formula	space group	case	theory	remark	mean atomic volume [Å³ per atom]	measured
VMnIr₂	#123	-	PBEsol	doubtful	13.0	-
MgHg3S4	R3m	+2% uniaxial strain along [1-100]	PBEsol	-	24.9	-
BaPd₃O₄	#65	-	r2SCAN	-	16.2	-
K₂NbVS₄	#187	-	LDA	-	18.1	-
Sc₄Ru	#87	-	r2SCAN	-	21.7	-
YTi₂As₃	#139	-	PBEsol	-	19.1	-
Ga2B2N3Sb	R3m	-	PET-OMAD-S (machine-learned potential)	-	11.6	-
VSi	#198	-	PET-OMAD-S (machine-learned potential)	-	13.0	-
Al5P2As3	I-4m2	-	HSE06	-	21.9	-
AgSnBi2Te4	P2/m	at 8 GPa	r2SCAN-L	-	27.7	-
MgTe	#216	-	PET-OMat-S+D3(BJ) (machine-learned potential)	-	33.1	MgTe (P63mc): volume 32.42 Å³/atom (diffraction)
CrAg₃Te₄	#111	-	PET-OMat-S (machine-learned potential)	-	28.8	-
ZrS₂	#186	+0.5% biaxial strain in the (0001) plane	r2SCAN+rVV10	-	23.3	-
RuTi₂NbN₄	#160	-	SevenNet-0 (machine-learned potential)	-	10.4	-
C₂H₉N₄O₄As	#9	-	HSE06+D3	-	9.2	-
SrAgAl	#189	-	r2SCAN	-	24.9	-
Ca₂VCrF₁₀	#2	at 6 GPa	PBEsol	-	12.2	-
TaPtS₂Te₂	#10	-	LDA	doubtful: it relaxed to a cell whose proportions differ from the given one's by over 8%	20.8	-
TaMo₃SSe₇	#6	-	r2SCAN+D3(BJ)	-	20.5	-
Hf₂Pt₃Cu₃	#47	at 6 GPa	PET-OMAD-S (machine-learned potential)	-	14.5	-
LaTa₂Ge₂	#139	-	r2SCAN	-	20.7	-
TiPdS2	P-6m2	-	MACE-MPA-0 (machine-learned potential)	-	18.4	-
SrWNiAs₂	#119	-	PBEsol	-	19.6	-
Cu₂ZnSnS₄	#5	-	r2SCAN	-	19.8	Cu2ZnSnS4 (I-4): volume 20.02 Å³/atom (293 K, diffraction)